Calculated properties

| Compound | Space group | System | experimental value | Theory | Remark | Result |
|---|---|---|---|---|---|---|
| AuBiPd$_3$Sn | P3m1 | - | - | MACE-MPA-0 (machine-learned potential) | - | E$_{form}$ -0.30 eV per atom |
| Cd2SeTe | F-43m | - | - | PBEsol | - | E − E(R3m ordering) 0.102 meV/atom |
| InSbSeTe$_2$ | - | two-dimensional crystal | - | PBEsol | - | lowest Γ-point phonon frequency excluding acoustic modes (imaginary reported as negative) 22.64 cm-1 |
| CCdSeZr | P3m1 | [0001] axis strained uniaxially by -2% | - | r2SCAN | - | cell volume per atom 22.6 Å^3/atom |
| tr6-CaSi$_2$ | - | - | formation enthalpy -151.04 kJ/mol | PBEsol | - | E$_{form}$ -0.43 eV per atom |
| Mn$_3$MoZn$_4$ | P4/mmm | - | - | PBEsol | - | net spin moment 1.16 μ_B/atom |
| Ti3GeO8 | P4/mmm | - | - | r2SCAN | - | E$_{form}$ -2.54 eV per atom |
| GeZrO3 | Pm-3m | - | - | vdW-DF-cx | - | G$_{Hill}$ 69.84 GPa; E$_{Hill}$ 184.1 GPa; elastic constant C$_{11}$ 337.7 GPa; elastic constant C$_{12}$ 83.81 GPa; elastic constant C$_{44}$ 45.74 GPa |
| O$_3$PbZr | Pm$\bar{3}$m | fixed PbTiO$_3$ cell | - | PBE | - | hole effective mass (harmonic mean over directions) 0.403 m₀ |
| ordered SnS$_{0.5}$Se$_{1.5}$ | - | two-dimensional crystal | - | PBE+D3(BJ) | - | ionization potential 5.91 eV |
| SiBr4 | P21/c | - | volume 33.91 Å³/atom (147 K, diffraction) | r2SCAN+D3(BJ) | - | cell volume per atom 33.4 Å^3/atom |
| ZrTiN2 | P-6m2 | -0.75% biaxial strain in the (0001) plane | - | PBEsol | - | perpendicular strain ε$_⊥$ along the (0001) normal 0.358 % |
| Al$_2$O$_7$Zr$_2$ | C2/m | 4 GPa | - | PET-OMat-S+D3(BJ) (machine-learned potential) | - | cell volume per atom 12.0 Å^3/atom |
| HfTi3O8 | Pm | -1% biaxial strain in the (001) plane | - | PBEsol | - | maximum first-shell Hf–neighbour separation r$_{max}$ 2.114 Å; perpendicular strain ε$_⊥$ along the (001) normal 1.243 % |
| AlV | P$\bar{6}$m2 | - | - | PET-OMat-S (machine-learned potential) | - | lowest Γ-point phonon frequency excluding acoustic modes (imaginary reported as negative) 195.2 cm-1 |
| HfTi2N3 | P-3m1 | +1.6% biaxial strain in the (11-20) plane, other dimensions held | - | optB88-vdW | - | D(E) averaged from about 0.2 eV below to about 0.2 eV above E$_F$ 0.372 states/eV per atom |
| Lu | P6$_3$/mmc | 6 GPa | - | PBEsol | - | out-of-plane (c-axis) ρλ product 5.426 10⁻¹⁶ Ω m² |
| AsBrHgSr | Pmm2 | - | - | PBE | - | hole effective mass (harmonic mean over directions) 0.829 m₀; G$_{Hill}$ 9.50 GPa; E$_{Hill}$ 24.47 GPa; Poisson's ratio (Voigt–Reuss–Hill average) 0.288; polycrystalline P-wave velocity 2.385 km/s |
| SnGe3 | P63mc | +1% biaxial strain in the (0001) plane | - | MACE-MPA-0 (machine-learned potential) | - | lowest Γ-point phonon frequency excluding acoustic modes (imaginary reported as negative) 42.01 cm-1 |
| AlN$_3$Sc$_2$ | Immm | - | - | RPBE | - | calculated bandgap 0.58 eV |
| Cs$_2$Se$_2$Te | Cmc2$_1$ | [010] axis strained uniaxially by +0.8% | - | LDA | - | hole effective mass (harmonic mean over directions) 1.247 m₀ |
| ordered W$_{0.5}$Mo$_{0.5}$Se$_2$ | P$\bar{3}$m1 | (0001)-plane biaxial strain: +1.5% | - | GFN1-xTB (tight binding) | doubtful: it relaxed to a cell whose proportions differ from the given one's by over 8% | strain energy per atom 4.711 meV/atom; average in-plane normal stress (+ tensile, − compressive) 2.525 GPa |
| WMo3N4 | P2/m | - | - | PET-MAD-S 1.6 (machine-learned potential) | - | lowest Γ-point phonon frequency excluding acoustic modes (imaginary reported as negative) -230.8 cm-1 |
| ferroelectric NNaO$_2$ | - | [001] axis strained uniaxially by -0.8% | unstrained NNaO2 (orthorhombic, Imm2): refractive index 1.354 (at 589 nm, least principal value) | PBEsol | - | lowest Γ-point phonon frequency excluding acoustic modes (imaginary reported as negative) 129.2 cm-1; one-third of the trace of the high-frequency dielectric tensor 2.285; directionally averaged long-wavelength refractive index 1.512 |
| Cu$_2$O$_4$Si | I4$_1$/amd | (001)-plane biaxial strain: +0.8% | - | LDA | - | D(E) averaged from about 0.4 eV below to about 0.4 eV above E$_F$ 0.593 states/eV per atom; highest spin moment of any atom 0.000 Bohr magnetons |
| C$_3$GeSi$_2$ | P3m1 | - | - | MS2 | - | D(E) averaged from about 0.2 eV below to about 0.2 eV above E$_F$ 0.230 states/eV per atom |
| VNO5 | P4/n | - | - | PBE+U | - | lattice parameter along the a axis 5.599 Å; c lattice constant 5.912 Å |
| Ba3SSe2 | P-6m2 | - | - | PBE | - | m$_e$* 0.62 m₀ |
| calcite-type ScBO3 | R-3c | +1.2% biaxial strain in the (0001) plane | - | LDA | - | calculated bandgap 3.96 eV |
| AuGa$_2$Li | Fm$\bar{3}$m | - | - | PBE | - | E$_{form}$ -0.32 eV per atom |
| zinc-blende SeZn | F$\bar{4}$3m | - | formation enthalpy -163 kJ/mol (298 K) | PBE+D3(BJ) | - | E$_{form}$ -0.66 eV per atom |
| BrPW | - | two-dimensional crystal | - | PET-OMat-S (machine-learned potential) | without LO-TO splitting | ω$_{max}$(Γ) 337 cm-1 |